First-principles data

According to PBEsol, a sheet of GeSc2Te4 (+2.4% uniaxial strain along a shortest lattice vector, other dimensions held) (remark: doubtful) has a CBM effective mass of 0.39 mₑ. At the r2SCAN level, AuCu3-type YSn3 (Pm-3m) shows a Hill-averaged Poisson ratio of 0.362, a polycrystalline longitudinal sound velocity of 3.546 km s⁻¹, a transverse acoustic velocity vT in polycrystalline form of 1.651 km s⁻¹ and a θD from elastic constants of 187.1 K. Measurements on it find a Debye temperature of 210 K (calorimetric). At the CHGNet 0.3.0 (machine-learned potential) level, NiCu2Zn (P4/mmm) (+1.6% uniaxial strain along [110]) shows a mean atomic volume of 12 Å^3/atom. As measured, unstrained NiCu2Zn (P4/mmm) has a volume of 12.01 Å³/atom (diffraction). According to PBE+U, Cs4FeGe2O7 (P-1) has a magnetic moment per atom of 0.3 μB/atom. According to HSE06@PBE, ordered In0.5Ga0.5P (P3m1) (-0.8% biaxial strain in the (0001) plane) has a calculated bandgap of 1.5 eV. When unstrained In0.5Ga0.5P (alloy, F-43m) is measured, the band gap is 1.85 eV (direct). According to PBEsol, ordered Ba0.5Sr0.5TiO3 (P4/mmm) (+1.2% biaxial strain in the (110) plane) has a perpendicular strain ε⊥ along the (110) normal of -0.793 %. According to rev-vdW-DF2, Ge2Bi2Te5 (R3m) (+2% biaxial strain in the (0001) plane, other dimensions held) has an avg. NN distance rNN of 3.013 angstrom, a shortest center-to-vertex distance in the Ge coordination polyhedron of 2.877 angstrom and a maximum distance from Ge to its first-shell neighbors of 2.886 angstrom. At the WC level, Ba2ZnWO6 (Fm-3m) (-2.4% uniaxial strain along [110]) (remark: doubtful) shows a hole eff. mass (directional harmonic avg.) of 0.801 mₑ. According to PBE, GaAl2N3 (Immm) (-1% biaxial strain in the (001) plane) has a maximum distance from Ga to its first-shell neighbors of 2.105 angstrom and a perpendicular strain ε⊥ along the (001) normal of 0.351 %. According to r2SCAN+SOC, a sheet of MoReS4 (-1.5% biaxial strain in its plane) has an electron work function of 4.6 eV. At the MACE-MPA-0 (machine-learned potential) level, Co2MoVP4 (P-6m2) (+3% uniaxial strain along [0001], other dimensions held) shows a strain energy of 11.38 meV/atom and a uniaxial stress (tension positive) of 9.242 GPa. According to r2SCAN, MnFe2Al (I4/mmm) (+1.5% biaxial strain in the (100) plane) has a magnetic moment per atom of 1.0 μB/atom. In the lab, unstrained MnFe2Al (Fm-3m) shows a saturation moment per atom of 0.3425 μB (2 K, spontaneous magnetization). At the HSE06@PBE level, wurtzite CdTe shows a calculated bandgap of 1.5 eV. Experimentally, CdTe (P63mc) has a band gap of 1.47 eV (film, UV-Vis absorption). According to r2SCAN+rVV10, an atomically thin sheet of VOBr (on the lattice of TiOBr) has a conduction band minimum below the vacuum level of 5.5 eV. At the MS2 level, Pd2SiO4 (Fd-3m) (remark: doubtful: it includes the strain energy of another functional's geometry) shows an E_form of -1.1 eV/atom. According to PBE+D3(BJ), MoSTe (R3m) (+1.2% biaxial strain in the (0001) plane) has a frequency of the lowest Γ-point optical mode (negative values denote imaginary frequencies) of 160.9 cm^-1.